Calculated properties

Stillinger-Weber (force field) run on 8H-ZnS, -2% (0001) biaxial strain finished: volume per atom = 19 Å^3/atom [experiment: unstrained ZnS (8-layer polytype, P63mc): volume 19.71 Å³/atom (diffraction)]
PBEsol+D3 run on trigonal S in P3221, +1.5% (0001) biaxial strain finished: strain energy = 1.117 meV atom⁻¹, direction-averaged in-plane stress σ_ip (positive for tension) = 0.515 GPa
PBEsol run on trigonal YbMg2Sb2 in P-3m1 finished: K_0 = 45 GPa
r2SCAN run on monoclinic Lu2Si2O7 in P21/m finished: calculated bandgap = 5.7 eV [experiment: Lu2Si2O7 (C2/m): optical gap 7.15 eV (10 K, exciton peak in synchrotron VUV luminescence excitation)]